First-principles data

Task: estimate the PET-MAD-S 1.6 (machine-learned potential) result for Y3Cu2AgAl3 [P-6].
Answer: average volume per atom 19.9 A^3/atom

Task: estimate the PET-OMat-S (machine-learned potential) result for CuAu-type NiPt.
Answer: average volume per atom 13.3 A^3/atom

Task: estimate the r2SCAN result for CdHgZnSe3 [Cm].
Answer: average volume per atom 26.8 A^3/atom

Q: What does MACE-MPA-0 (machine-learned potential) give for alpha-TiCr2?
A: The average volume per atom is 13.5 A^3/atom.
When TiCr2 (P63/mmc) is measured, the volume is 14.05 Å³/atom (diffraction).

Task: estimate the PET-OMAD-S (machine-learned potential) result for CsHS [I4/m].
Answer: average volume per atom 24.3 A^3/atom

Q: What does PBEsol give for K2HfTiS4 [P2/m]?
A: The average volume per atom is 20.6 A^3/atom.

Task: estimate the r2SCAN+SOC result for Cu2SnS2Se [Cmc21].
Answer: average volume per atom 21.0 A^3/atom

Q: What does r2SCAN give for MgTa2Se2S2 [Pnnm]?
A: The average volume per atom is 19.3 A^3/atom.

Q: What does r2SCAN give for Sr5Ca2 [C2/m]?
A: The average volume per atom is 52.6 A^3/atom.

Task: estimate the r2SCAN result for In2Al2As3Sb [Cm].
Answer: average volume per atom 27.0 A^3/atom

Task: estimate the r2SCAN result for TaVPt2 [C2/m].
Answer: average volume per atom 15.2 A^3/atom

Q: What does PBEsol give for NbCoSi [R-3m]?
A: The average volume per atom is 14.9 A^3/atom.

Q: What does r2SCAN+D3(BJ) give for Zr2NbIn [P4/mmm]?
A: The average volume per atom is 20.9 A^3/atom.

Q: What does r2SCAN+D3(BJ)-ATM+SOC give for Y2Ag2Ga3 [C2/m]?
A: The average volume per atom is 19.9 A^3/atom.

Task: estimate the r2SCAN result for Mg2Y2Cu [Ibam].
Answer: average volume per atom 24.2 A^3/atom

Q: What does r2SCAN give for MoIr3Co2 [P-1] (remark: doubtful)?
A: The average volume per atom is 13.4 A^3/atom.

Task: estimate the r2SCAN result for Zr2Sn [I4/mmm].
Answer: average volume per atom 22.5 A^3/atom

Q: What does r2SCAN+rVV10 give for BiIn3Se6 [P21/m]?
A: The average volume per atom is 26.8 A^3/atom.

Task: estimate the r2SCAN result for YCo2Si2 [I4/mmm].
Answer: average volume per atom 14.4 A^3/atom

Task: estimate the MACE-MPA-0 (machine-learned potential) result for Ta2Nb3Pt [Cmmm].
Answer: average volume per atom 17.8 A^3/atom

Q: What does PET-OMat-S (machine-learned potential) give for Nb6Mo5Ge [Immm]?
A: The average volume per atom is 16.9 A^3/atom.

Q: What does LDA give for Hf2ZnIn [P4/mmm]?
A: The average volume per atom is 18.4 A^3/atom.

Task: estimate the PBEsol result for SrCaAg6 [Pmm2].
Answer: average volume per atom 21.8 A^3/atom

Task: estimate the rSCAN result for AlN [Fm-3m].
Answer: average volume per atom 8.2 A^3/atom
Measurements on AlN (P63mc) find a volume of 10.43 Å³/atom (diffraction).

Q: What does PBEsol give for Co2Pt2Cu5 [Imm2]?
A: The average volume per atom is 12.1 A^3/atom.

Task: estimate the vdW-DF3-opt2 result for HfZr3Ir4Sb4 [P-42m].
Answer: average volume per atom 21.6 A^3/atom

Q: What does PET-OMAD-S (machine-learned potential) give for Ba8Te2SeSI4 [Immm]?
A: The average volume per atom is 38.1 A^3/atom.

Q: What does LDA give for As5P3 [P1] (remark: doubtful: it relaxed to a cell whose proportions differ from the given one's by over 8%)?
A: The average volume per atom is 19.8 A^3/atom.

Task: estimate the SevenNet-0+D3(BJ) (machine-learned potential) result for BaGd2PdO5 [P4/mbm].
Answer: average volume per atom 14.4 A^3/atom
Measurements on BaGd2PdO5 (P4/mbm) find a volume of 14.25 Å³/atom (diffraction).

Q: What does HSE06 give for MgY2MnB [P4/mmm]?
A: The average volume per atom is 22.6 A^3/atom.

Task: estimate the SevenNet-0 (machine-learned potential) result for MgYbGa4 [P-6m2].
Answer: average volume per atom 19.8 A^3/atom

Q: What does r2SCAN give for Cd6S5Se [Cm]?
A: The average volume per atom is 26.0 A^3/atom.